Crystal & Space group & Case & measured & Method & Result \\
\hline
CsAlO2 & Fd-3m & - & - & hybrid DFT (HSE06) & formation energy per atom -2.59 eV per atom \\
NiAs-type MgO & P63/mmc & no spin & MgO (Fm-3m): volume 9.33 Å³/atom (298 K, diffraction) & DFT (r2SCAN) & average volume per atom 9.4 A^3/atom \\
Na$_4$Hg$_3$Sn & R$\bar{3}$m & - & - & DFT (r2SCAN) & average volume per atom 23.6 A^3/atom \\
Ni$_3$TeO$_6$ & P1 & - & - & r²SCAN+U & calculated density 6.25 g/cm3; formation energy with respect to competing phases 31 meV/atom \\
Lu3TaO7 & P21/c & - & - & r²SCANh & total magnetic moment per atom 0.00 μ_B/atom \\
Sr$_2$Ta$_2$O$_7$ & Cmcm & - & band gap 4.6 eV & r²SCANh & computed band gap E$_g$ 4.32 eV \\
V$_2$O$_5$ & Fdd2 & - & V2O5 (Pmmn): smallest direct gap 2.3 eV (powder, diffuse reflectance) & hybrid DFT (HSE06) & computed lowest direct bandgap 4.35 eV \\
Ba$_5$Mn$_2$Te$_2$F$_{10}$ & R$\bar{3}$m & - & - & DFT (r2SCAN) & total magnetic moment per atom 0.00 μ_B/atom \\
népouite (Ni$_3$Si$_2$O$_5$(OH)$_4$) & P31m & - & - & r²SCAN+U+rVV10 & calculated density 3.63 g/cm3; formation energy with respect to competing phases -27 meV/atom \\
cubic perovskite PbMoO$_3$ & - & - & - & r²SCAN+rVV10 & average volume per atom 12.8 A^3/atom \\
Cs$_2$HgO$_2$ & I4/mmm & - & - & r²SCAN+rVV10 & calculated density 6.04 g/cm3; formation energy with respect to competing phases -221 meV/atom; cohesive energy 2.80 eV per atom \\
NiScV$_2$O$_8$ & P$\bar{1}$ & - & - & r²SCAN+U & formation energy per atom -2.37 eV per atom \\